Calculated properties

Q: What does GGA-PBEsol give for Ga<sub>2</sub>AlNAs<sub>2</sub> (I-4m2, No. 119) (under 2.5 GPa)?
A: The lowest optical phonon frequency at Γ (imaginary shown as negative) is 65.73 cm⁻¹.

Task: estimate the r²SCAN result for orthorhombic ZnAs (under uniaxial strain of -2.4% in the [010] direction).
Answer: volume 19 Å^3/atom
When unstrained ZnAs (Pbca) is measured, the volume is 19.49 Å³/atom (300 K, diffraction).

Q: What does TASK give for Ag<sub>2</sub>ScInS<sub>4</sub> (I-4, No. 82)?
A: The hole eff. mass (directional harmonic avg.) is 2.289 m0.

Task: estimate the r²SCAN result for MgIn<sub>2</sub> (Cmmm, No. 65).
Answer: volume 24 Å^3/atom

Q: What does HISS give for HfPt2Ga (P63/mmc) (+1.5% biaxial strain in the (11-20) plane)?
A: The volume is 17 Å^3/atom.

Q: What does r²SCAN give for Zn2SnSe4 (I-4) (at 1.5 GPa)?
A: The lowest optical phonon frequency at Γ (imaginary shown as negative) is 71.23 cm⁻¹, the ε<sub>∞</sub> (isotropic average) is 7.276 and the directionally averaged long-wavelength refractive index is 2.697.

Q: What does HSE12s+SOC give for TaPd<sub>5</sub> (Cmmm, No. 65)?
A: The volume is 15 Å^3/atom.

Task: estimate the r²SCAN result for AuAl (P2<sub>1</sub>3, No. 198).
Answer: density of states within about 0.2 eV of the Fermi energy 0.170 states/eV per atom

Q: What does r²SCAN give for wurtzite SiC (biaxially strained by +0.8% in the (11-20) plane)?
A: The lattice strain Δd/d<sub>0</sub> of the (11-20) planes is -0.220 %.

Task: estimate the HISS result for GaB<sub>2</sub>N<sub>2</sub>P (P3m1, No. 156).
Answer: density of states within about 0.4 eV of the Fermi energy 0.074 states/eV per atom

Task: estimate the GW (G0W0@PBEsol) result for KTaN<sub>2</sub> (I-42d, No. 122).
Answer: calculated minimum direct band gap 3.516 eV
As measured, KTaN2 (Pbca) has a band gap of 2.5 eV (powder, diffuse reflectance).

Q: What does HSE give for Mo<sub>4</sub>GaC<sub>2</sub>As (P-6m2, No. 187) (remark: doubtful: it includes the strain energy of another functional's geometry)?
A: The ΔH<sub>f</sub> is -0.1 eV per atom.

Task: estimate the EV93 result for Al<sub>4</sub>Se<sub>3</sub>S<sub>3</sub> (Cm, No. 8).
Answer: calculated band-gap energy 1.9 eV

Task: estimate the HSE result for Cd<sub>2</sub>ScGe (P4/mmm, No. 123).
Answer: calculated band-gap energy 0.0 eV

Task: estimate the r²SCAN result for CaPtGa<sub>6</sub> (P4/mmm, No. 123).
Answer: calculated band-gap energy 0.0 eV

Task: estimate the GGA-PBEsol result for Cu<sub>2</sub>Ir (Cmcm, No. 63).
Answer: room-temperature resistivity 16 μΩ cm

Task: estimate the r²SCAN+D3(BJ)-ATM result for ilmenite-type ZnSnO<sub>3</sub> (R-3, No. 148).
Answer: volume 11 Å^3/atom

Task: estimate the mBEEF result for SrCu2Ga (C2/m).
Answer: density of states within about 0.2 eV of the Fermi energy 0.446 states/eV per atom and mean Fermi speed 6.727 10⁵ m/s

Task: estimate the GGA-PBEsol result for BaSrPtO3 (C2/m).
Answer: incompressibility 107 GPa

Q: What does PET-OMAD-S (machine-learned potential) give for RbAlPH (P63mc)?
A: The ΔH<sub>f</sub> is -0.5 eV per atom.

Task: estimate the HSE result for K<sub>4</sub>ZnSb<sub>2</sub> (R-3m, No. 166) (biaxially strained by +2% in the (10-10) plane) (remark: without LO-TO splitting).
Answer: top zone-centre optical mode 270 cm⁻¹

Q: What does SevenNet-0+D3(BJ) (machine-learned potential) give for Pb<sub>2</sub>GeSiO<sub>8</sub> (C2/m, No. 12)?
A: The volume is 11 Å^3/atom.

Q: What does HSEsol give for rutile-type ZrO<sub>2</sub> (under 8 GPa)?
A: The calculated band-gap energy is 5.3 eV.
In experiments on ZrO2 (P21/c) at ambient pressure, the band gap is 5.5 eV.

Task: estimate the mBEEF result for KInH<sub>2</sub>F<sub>4</sub> (I422, No. 97).
Answer: hole eff. mass (directional harmonic avg.) 1.033 m0

Task: estimate the G0W0+BSE result for AlNbO4 (P2/c) (-2% biaxial strain in the (100) plane).
Answer: E<sub>b</sub>^exc of the direct-exciton ground state 0.669 eV, energy of the lowest optically active exciton 4.620 eV and real part of the complex refractive index at 589 nm with excitonic effects 2.276

Task: estimate the SevenNet-l3i5 (machine-learned potential) result for BiInSb2Te6 (Imm2) (remark: without LO-TO splitting).
Answer: top zone-centre optical mode 127 cm⁻¹

Q: What does HISS give for CdZrF<sub>6</sub> (Fm-3m, No. 225) (under 16 GPa)?
A: The calculated minimum direct band gap is 9.732 eV.

Task: estimate the PET-OMAD-S (machine-learned potential) result for Ga<sub>2</sub>Al<sub>2</sub>B<sub>3</sub>P<sub>7</sub> (I-4m2, No. 119) (remark: without LO-TO splitting).
Answer: top zone-centre optical mode 658 cm⁻¹

Q: What does TM give for CrRh<sub>2</sub>Sn (I4/mmm, No. 139) (under uniaxial strain of +1% in the [110] direction)?
A: The calculated band-gap energy is 0.0 eV.

Task: estimate the GGA-PBEsol result for NbLiCu4 (F-43m).
Answer: lowest optical phonon frequency at Γ (imaginary shown as negative) 89.82 cm⁻¹, e-ph coupling constant 0.406 and electronic mean free path at room temperature 3.248 nm

Task: estimate the PET-OMat-S (machine-learned potential) result for SrNiCuAl (R3m, No. 160).
Answer: ΔH<sub>f</sub> -0.3 eV per atom

Task: estimate the GFN1-xTB (tight binding) result for AlB<sub>7</sub>N<sub>8</sub> (P3m1, No. 156) (biaxially strained by +0.5% in the (0001) plane).
Answer: volume 7 Å^3/atom